compound & symmetry & system & method & remark & magnetization M [μB/atom] & experiment \\
\hline
potassium iridium fluoride (KIrF₆) & R3̄m, No. 166 & - & HSE06 & - & 0.25 & - \\
Ti-Cu-Pd compound Ti₂CuPd₅ & I4/mmm, No. 139 & - & WC & - & 0.12 & - \\
manganese indium carbide (Mn₂InC₂) & Cmmm, No. 65 & - & AM05 & not the ground state & 1.14 & - \\
Cr-Ir-Au compound Cr₂IrAu₅ & I4/mmm, No. 139 & - & WC & - & 0.99 & - \\
manganese zinc carbide (Mn₃ZnC) & Pm3̄m, No. 221 & ε_biax = +2.4% in the (110) plane & MS-B86bl & - & 1.93 & unstrained Mn3ZnC (perovskite, Pm-3m): saturation moment per atom = 0.948 μB (ferromagnetic, per Mn atom) \\
lithium uranium oxide (Li₃UO₄) & I4/mmm, No. 139 & ε_[100] = +2%, uniaxial & r2SCAN & - & 0.12 & - \\
Cu2FeBr4 & I-42m & - & LDA+U & - & 0.00 & - \\
Cs2NaFeCl6 double perovskite & Fm-3m & - & PBEsol+U & - & 0.50 & - \\
magnesium nickel oxide (MgNiO₂) & I4₁/amd, No. 141 & ε_biax = +1% in the (001) plane & LDA & not the ground state & 0.24 & - \\
CuAl2-type FeGe₂ & - & ε_biax = +1.6% in the (110) plane & LDA & - & 0.39 & - \\
MnCu2SiS4 & Pmn21 & - & HSE06 & - & 0.62 & - \\
Ni-In compound NiIn₂ & Fm3̄m, No. 225 & lattice fixed to that of PdIn₂ & PBEsol & - & 0.00 & - \\
scandium ruthenium cobalt carbide (ScRuCo₂C) & P4/mmm, No. 123 & ε_biax = -2% in the (001) plane & optB88-vdW & - & 0.19 & - \\
Br₄CoF₄Ni₃ & Cm, No. 8 & - & HISS & not the ground state & 0.75 & - \\
Fe-Pd compound FePd₃ & P4/mmm, No. 123 & - & LDA & - & 0.00 & FePd3 (Cu3Au type, Pm-3m): saturation moment per atom = 1 μB (approximate value) \\
Fe-In compound FeIn₃ & P4₂/mnm, No. 136 & lattice fixed to that of RuIn₃ & PBEsol & - & 0.25 & - \\
Nd-Pd-Ga compound NdPdGa₆ & P4/mmm, No. 123 & - & optPBE-vdW & - & 0.45 & - \\
Mn-Fe-Co-Sn compound MnFeCoSn & Pmmm, No. 47 & - & OFR2 & - & 1.60 & MnFeCoSn (alloy, F-43m): saturation moment per atom = 1.01 μB (SQUID magnetometry) \\
double perovskite Ba₂MnO₆W & - & - & r2SCAN & not the ground state & 0.50 & - \\
Mn-Fe-Ni compound Mn₃FeNi₂ & P4/mmm, No. 123 & ε_biax = +3% in the (110) plane & PBEsol & - & 2.01 & - \\
Fe-Al-Pb compound Fe₃Al₂Pb & P6̄m2, No. 187 & - & PBEsol & - & 0.89 & - \\
MoMnIrNi & Pmmm & - & PBEsol & doubtful & 0.36 & - \\
copper molybdenum bromide (Cu₂MoBr₆) & R3̄, No. 148 & ε_biax = +1.2% in the (0001) plane & r2SCAN+D3(BJ) & - & 0.22 & - \\
copper vanadium telluride (CuV₂Te₄) & C2/m, No. 12 & - & PBEsol & - & 0.49 & - \\
hafnium vanadium oxide (Hf₃VO₈) & Immm, No. 71 & - & r2SCAN & - & 0.08 & - \\
L10 CoPt & P4/mmm & -1.2% uniaxial strain along [110] & PBEsol & - & 1.10 & unstrained CoPt (P4/mmm): net moment = 1.2 μB/atom \\
gadolinium lanthanum oxide (GdLaO₂) & C2/m, No. 12 & - & PBEsol+SOC & - & 1.68 & - \\
zirconium titanium cobalt germanide (Zr₂TiCo₆Ge₃) & Immm, No. 71 & - & PBEsol & - & 0.50 & - \\
Zr-Pt-Co-Zn compound ZrPtCoZn & I4̄m2, No. 119 & - & PBEsol+SOC & - & 0.24 & - \\
RbCrS2 & R3m & -1% biaxial strain in the (10-10) plane & rVV10+U & - & 0.75 & - \\
Fe3PdO & Pm-3m & - & optB86b-vdW+SOC & - & 1.60 & - \\
cobalt silicide (Co₅Si) & P2/m, No. 10 & - & v2-sregTM & - & 1.22 & - \\